the zinc tantalum nitride ZnTa2N4 (#227) was studied in SCAN0, where its volume equals 11.7 A^3/atom. the strontium lanthanum iron oxide Sr2LaFeO6 (#225) was studied in GGA-PBEsol (remark: not the ground state), where its volume equals 13.9 A^3/atom. Sr4Si3GeF4 (#6) was studied in r²SCAN, where its volume equals 20.3 A^3/atom. Zr2TaFe (P4mm) was studied in PET-OMat-S (machine-learned potential), where its volume equals 18.5 A^3/atom. Within HSE, NaSO4 (#2) is found to have a volume of 13.2 A^3/atom. As measured, it has a volume of 12.66 Å³/atom (150 K, diffraction). the titanium ruthenium boride Ti2Ru6B (#225) was studied in SOGGA, where its volume equals 13.1 A^3/atom. Within PET-OMat-S (machine-learned potential), ZrTaCo3Ni intermetallic (#160) is found to have a volume of 13.2 A^3/atom. Within GGA-PBEsol, the zirconium tantalum nitride ZrTa2N (#129) is found to have a volume of 15.1 A^3/atom.